First-principles data

* zinc(II) sulfide (space group P3m1): MACE-MPA-0 (machine-learned potential) volume 20 Å³ per atom [lab value: ZnS (8-layer polytype, P63mc): volume = 19.71 Å³/atom (diffraction)]
* Hg3S2Se (space group P63mc), +3% biaxial strain in the (0001) plane: DFT-PBEsol volume 28 Å³ per atom
* WIrCo2 intermetallic (space group Cmcm), biaxially strained by -0.8% in the (010) plane: PET-OMat-S (machine-learned potential) volume 13 Å³ per atom
* C15H10O2 (space group P-1), at 0.5 gigapascals: DFT (LDA) volume 8 Å³ per atom [lab value: C15H10O2 (P-1) at ambient pressure: volume = 9.78 Å³/atom (296 K, diffraction)]
* BaLa2PbO6 (space group R-3): MACE-MPA-0 (machine-learned potential) volume 19 Å³ per atom
* RuCo2NiAl2 (space group P3m1): DFT-r2SCAN (remark: doubtful) volume 12 Å³ per atom
* InGaPSb (space group P3m1): SevenNet-l3i5 (machine-learned potential) volume 28 Å³ per atom
* Ti4CrN4 (space group I4/m), +1.2% biaxial strain in the (001) plane: DFT-PBEsol volume 10 Å³ per atom
* SrCa4Bi2O2 (space group Pmm2): DFT-PBEsol volume 25 Å³ per atom
* hafnium tin oxide (HfSnO4) (space group Pmn21), +1% axial strain in the [001] direction: DFT (LDA) volume 12 Å³ per atom
* Ta2WSiC4 (space group P3m1): PET-OMAD-S (machine-learned potential) volume 13 Å³ per atom
* magnesium silver chloride (MgAgCl3) (space group R-3): PET-OMAD-S (machine-learned potential) volume 22 Å³ per atom
* ScCoBC (space group Pm), Pm ordering, 33% unlike pairs: DFT-PBEsol volume 11 Å³ per atom
* TaNbI6Br2 (space group C2), -1.5% uniaxial strain along [010]: r2SCAN+D3(BJ) volume 34 Å³ per atom
* SrNbPO2 (space group P4/mmm): MACE-MPA-0 (machine-learned potential) volume 17 Å³ per atom
* Cs2K2Zn4Sb3P (space group Cm), +1.6% uniaxial strain along [001]: DFT-HSE06 volume 33 Å³ per atom